Calculated properties

1. Cd2ZnSeTe2 (Imm2), +4.5% shear strain between [010] and [001]: HSE06@PBE theoretical Eg 1.5 eV
2. AsMgNa (P4/nmm), +2.4% biaxial strain in the (001) plane: PBE+D3(BJ) theoretical Eg 1.1 eV
3. CoRuSi4 (R-3m), at 3 GPa: r2SCAN theoretical Eg 0.0 eV
4. Ga2InLuO6 (R3), -0.8% biaxial strain in the (0001) plane: PBEsol+D3 theoretical Eg 2.5 eV
5. H2KNa (P4/mmm), +4.5% shear strain between [110] and [001]: HSE06@PBE theoretical Eg 3.5 eV
6. Li2Mn3NiO8 (R-3m), +1% biaxial strain in the (0001) plane, other dimensions held: PBE (remark: not the ground state; doubtful: the gap is so narrow that the bands may be crossed or inverted) theoretical Eg 0.1 eV
7. GeMgN2 (P3m1), +1% biaxial strain in the (0001) plane, other dimensions held: HSE03 theoretical Eg 0.9 eV [experiment: GeMgN2 (Pna21): band gap 4.28 eV (film, optical transmittance)]
8. GeO4Sn (I41md), +3% biaxial strain in the (001) plane, other dimensions held: PBE0 theoretical Eg 3.1 eV